## diamond-cubic Ge
DFT (LDA) results
bulk modulus K: 73 GPa
experimental value: bulk modulus 76.8 GPa

## Nb8AsP7 (C2)
MACE-MPA-0 (machine-learned potential) results
bulk modulus K: 201 GPa

## Ti₂Hf₂C₃N (R3m, rhombohedral)
PET-OMAD-S (machine-learned potential) results
bulk modulus K: 238 GPa

## Zr₃Ge₃N₈ (R-3m, rhombohedral)
PET-OMAD-S (machine-learned potential) results
bulk modulus K: 208 GPa

## Co₃Fe₄Mn (Pm, monoclinic)
MEAM (force field) results
bulk modulus K: 173 GPa

## V (Im-3m, cubic)
DFT-r2SCAN results
bulk modulus K: 192 GPa
experimental value: bulk modulus 156 GPa (bcc)

## ε-SnCu₃ (Pmmn, orthorhombic)
r2SCAN+D3(BJ) results
bulk modulus K: 135 GPa
experimental value: bulk modulus 113.8 GPa (ultrasonic pulse-echo)

## PdCo₅ (Amm2, orthorhombic)
PET-OMat-S (machine-learned potential) results
bulk modulus K: 174 GPa